First-principles data

MgAsP (space group I2$_1$2$_1$2$_1$), superlattice with 1/1 periodicity
functional: SG4
bulk modulus: 41 GPa

Hf$_4$Au$_2$AlIn (space group P4/nmm), superlattice with 2/2 periodicity
functional: PET-OMat-S (machine-learned potential)
bulk modulus: 115 GPa

Mo
functional: LDA
bulk modulus: 290 GPa
observed: bulk modulus 273 GPa (bcc)

Sc$_2$Zr$_3$Ti$_3$P$_4$ (space group Pmn2$_1$), superlattice with 2/2 periodicity
functional: PET-OMAD-S (machine-learned potential)
bulk modulus: 129 GPa

rutile-type RuO$_2$
functional: r²SCAN
bulk modulus: 284 GPa
observed: bulk modulus 270 GPa (single crystal, high-pressure single-crystal X-ray diffraction)

Ba2TaNbO6 (space group P4/mmm), 1 + 1 superlattice
functional: MACE-MPA-0 (machine-learned potential)
bulk modulus: 157 GPa

Ti$_3$V$_3$MoFe (space group R$\bar{3}$), superlattice with 2/2 periodicity
functional: MACE-MPA-0 (machine-learned potential)
remark: doubtful: it relaxed to a cell whose proportions differ from the given one's by over 8%
bulk modulus: 117 GPa

AlB2-type TaB$_2$
functional: PET-OMAD-S (machine-learned potential)
bulk modulus: 268 GPa
observed: bulk modulus 336.3 GPa (AlB2-type hexagonal, powder, equation of state from high-pressure X-ray diffraction)

CsRbAgCuTe$_2$ (space group P$\bar{6}$m2), superlattice with 2/2 periodicity
functional: PET-MAD-S 1.6 (machine-learned potential)
bulk modulus: 27 GPa

LiCo2Si (space group Fm-3m)
functional: r²SCAN
bulk modulus: 192 GPa

Ga$_2$Se$_2$S (space group I4$_1$md)
functional: PBEsol
bulk modulus: 27 GPa

FeRuN$_4$ (space group P2/m), superlattice with 1/1 periodicity
functional: PET-OMat-S (machine-learned potential)
bulk modulus: 272 GPa

Y2Co4SiGe (space group Amm2), 1 + 1 superlattice
functional: SevenNet-0 (machine-learned potential)
bulk modulus: 135 GPa

Zn$_2$Cd$_2$S$_2$SeTe (space group C2), superlattice with 1/1 periodicity
functional: SevenNet-0 (machine-learned potential)
bulk modulus: 50 GPa

ZrGeO$_4$ (space group I4$_1$/amd)
functional: MACE-MPA-0 (machine-learned potential)
bulk modulus: 188 GPa
observed: ZrGeO4 (I41/a): bulk modulus 238 GPa

ordered SrGe$_{0.25}$Si$_{0.75}$ (space group Pmm2)
functional: PET-MAD-S 1.6 (machine-learned potential)
bulk modulus: 44 GPa

CrB-type NiB
functional: PBEsol
bulk modulus: 284 GPa

Au$_2$ZnGeTe$_4$ (space group I$\bar{4}$)
functional: PET-OMat-S (machine-learned potential)
bulk modulus: 44 GPa

Gd$_2$Ni$_2$SnGe (space group P$\bar{6}$m2), superlattice with 1/1 periodicity
functional: PET-OMat-S (machine-learned potential)
bulk modulus: 76 GPa

BaCa$_2$Zn$_2$In$_2$ (space group R$\bar{3}$m)
functional: PET-MAD-S 1.6 (machine-learned potential)
bulk modulus: 32 GPa

Sr$_2$MgZnP$_2$F$_2$ (space group P$\bar{4}$m2), superlattice with 1/1 periodicity
functional: WC
bulk modulus: 60 GPa

TaTiCo2Pt2Al2 (space group Pmm2), 1 + 1 superlattice
functional: EAM (force field)
bulk modulus: 172 GPa

HfTaSi (space group Ima2)
functional: PET-MAD-S 1.6 (machine-learned potential)
bulk modulus: 160 GPa

Ti$_6$NiPt (space group Pm$\bar{3}$), superlattice with 1/1 periodicity
functional: PET-OMat-S (machine-learned potential)
bulk modulus: 140 GPa